DFT results

With DFT-r2SCAN, we obtain for LaIrGa$_{2}$ (Cmcm, No. 63) a cell volume per atom of 20.9 A^3/atom.

Calculations on RbB$_{3}$S$_{5}$ (P1, No. 1) with DFT (LDA) yield a calculated direct band gap of 2.456 eV.

Calculations on CoCuAl (I4mm, No. 107) (under uniaxial strain of +1.5% in the [100] direction, other dimensions fixed) with DFT-r2SCAN yield a density of states N(E) averaged over approximately E$_{F}$ ± 0.2 eV of 0.435 states/eV per atom and an average electron speed at the Fermi level of 4.343 10⁵ m/s.

Calculations on Hf4NbC5 (I4/m) with SevenNet-l3i5 (machine-learned potential) yield a formation enthalpy of -0.94 eV per atom.

Calculations on Ag$_{2}$CuAl$_{5}$ (Cmmm, No. 65) with rMS-RPBEl yield a density of states N(E) averaged over approximately E$_{F}$ ± 0.2 eV of 0.332 states/eV per atom.

With r2SCAN+SOC, we obtain for Cu7Tl (Fm-3m) a calculated energy gap of 0.00 eV.

With SCAN, we obtain for C5H12Se4 (I-4) a calculated energy gap of 3.88 eV.

With HSE12, we obtain for simple cubic barium bismuth oxide a ν$_{H}$ of 0.277, a longitudinal wave velocity of the polycrystalline aggregate of 5.223 km/s, a transverse elastic wave velocity in the polycrystal of 2.899 km/s and a θ$_{D}$ from elastic constants of 378.2 K.

Calculations on Ba2HfSTe2Se (Immm) (+0.8% biaxial strain in the (010) plane) with M11 yield a calculated direct band gap of 5.416 eV.

With DFT-r2SCAN, we obtain for dicobalt boride (Fddd, No. 70) (↑↓↑↓ spin stacking of (100) planes) a cell volume per atom of 8.6 A^3/atom. In experiments on Co2B (I4/mcm), the volume is 8.85 Å³/atom (diffraction).

With DFT-PBEsol, we obtain for TaV$_{2}$C$_{2}$ (Immm, No. 71) a cell volume per atom of 11.2 A^3/atom.

Calculations on ordered Si$_{1.5}$Sn$_{0.5}$C (P3m1, No. 156) (biaxial ε$_{∥}$ = -0.75%, (0001) plane) with BEEF-vdW yield a cell volume per atom of 15.4 A^3/atom.